First-principles data

Crystal  Space group  Case  Theory  Result  lab value
CrB-type NbB  -  -  DFT (PBE)  N(E) within ~0.2 eV of EF 0.243 states/eV per atom; Fermi-surface average of vF 5.619 10⁵ m/s  -
cubic AuSb₂  Pa-3, #205  at p = 8 GPa  DFT (PBE)  volume 24 Å³/atom  AuSb2 (Pa-3) at ambient pressure: volume 24.60 Å³/atom (diffraction)
ilmenite CdTiO₃  R-3, #148  -  DFT (PBEsol)  ΔHf -2.4 eV atom⁻¹  formation enthalpy -1231 kJ/mol (298 K, Barin's thermochemical tables)
CsCl-type TiRu  -  (001) biaxial strain, ε = +1%  PBE+rVV10L  basal-plane ρλ 15.54 10⁻¹⁶ Ω m²; c-axis resistivity–mean free path product 15.31 10⁻¹⁶ Ω m²; total energy per atom referenced to zero strain 3.991 meV per atom; average in-plane stress (tensile positive) 4.474 GPa  -